Within r²SCAN+rVV10, C18H12Cl3OP (No. 2) is found to have a volume of 11.4 Å³/atom.
Within r²SCAN, Zr4Zn2O (C2/m) is found to have a volume of 17.5 Å³/atom.
Within r²SCAN, MoMnCo2 (No. 123) is found to have a volume of 12.8 Å³/atom.
C3H14Cl5N (Cc) was studied in r²SCAN+rVV10, where its volume equals 12.0 Å³/atom.
Within r²SCAN, Ti2PdC (No. 160) is found to have a volume of 13.1 Å³/atom.
C6H9ClCuN2O4 (No. 2) was studied in r²SCAN+rVV10, where its volume equals 9.3 Å³/atom. As measured, it has a volume of 10.00 Å³/atom (296 K, diffraction).
Na2(IO3)(OH) (No. 31) was studied in r²SCAN, where its volume equals 13.3 Å³/atom.
Within r²SCAN, BaSrAm2O6 (No. 11) is found to have a volume of 16.2 Å³/atom.
C6H4F2O (No. 19) was studied in r²SCAN+rVV10, where its volume equals 9.7 Å³/atom. As measured, it has a volume of 10.61 Å³/atom (298 K, diffraction).
Within r²SCAN+rVV10, LaIn2Bi (P4/mmm) is found to have a volume of 28.1 Å³/atom.
Within r²SCAN, MgAg7 (No. 225) is found to have a volume of 17.4 Å³/atom.
Within r²SCAN+rVV10, Rb2Na2ZrTe4 (C222) is found to have a volume of 40.9 Å³/atom.
WPt8Zn2 (C2/m) was studied in r²SCAN, where its volume equals 15.0 Å³/atom.
C16H14BrNO4 (No. 4) was studied in r²SCAN+rVV10, where its volume equals 9.5 Å³/atom.
Within r²SCAN, GdYBiO2 (No. 107) is found to have a volume of 20.5 Å³/atom.
CoCr2Ti3(PO4)6 (P1) was studied in r²SCAN+U, where its volume equals 12.3 Å³/atom.
Within r²SCAN, Fe4Ni3 (No. 2) is found to have a volume of 11.3 Å³/atom.
C18H16O4 (No. 2) was studied in r²SCAN+rVV10, where its volume equals 9.2 Å³/atom.
Within r²SCAN, Na6MgF8 (No. 225) is found to have a volume of 12.8 Å³/atom.
MnRh2Ir8 (No. 12) was studied in r²SCAN, where its volume equals 14.0 Å³/atom.
ScMg3Rh4 (No. 166) was studied in r²SCAN, where its volume equals 15.2 Å³/atom.
Within r²SCAN, ordered Rb0.5K0.5F (No. 166) is found to have a volume of 20.5 Å³/atom.
aleksite (PbBi2Te2S2) was studied in r²SCAN+rVV10, where its volume equals 30.3 Å³/atom.
Within r²SCAN, Sr3AuAl3Ge2 (No. 189) is found to have a volume of 23.4 Å³/atom.
Within r²SCAN, AgHfTeO6 (C2/c) is found to have a volume of 13.3 Å³/atom.
Within r²SCAN, Mn3Co (P4/mmm) is found to have a volume of 12.9 Å³/atom.
Within r²SCAN, PdPt3Au (No. 12) is found to have a volume of 15.8 Å³/atom.
Within r²SCAN, K2Sn2Si2O7 (No. 164) is found to have a volume of 15.6 Å³/atom.
C18H10F4N2O5Zn (P-1) was studied in r²SCAN+rVV10, where its volume equals 10.1 Å³/atom.
Within r²SCAN+rVV10, Rb2TlInSe4 (No. 82) is found to have a volume of 33.5 Å³/atom.
Sc7Cl10 (No. 12) was studied in r²SCAN, where its volume equals 24.4 Å³/atom. In experiments on Sc7Cl10 (C2/m), the volume is 23.71 Å³/atom (diffraction).
AgHgI3 (No. 12) was studied in r²SCAN+rVV10, where its volume equals 36.8 Å³/atom.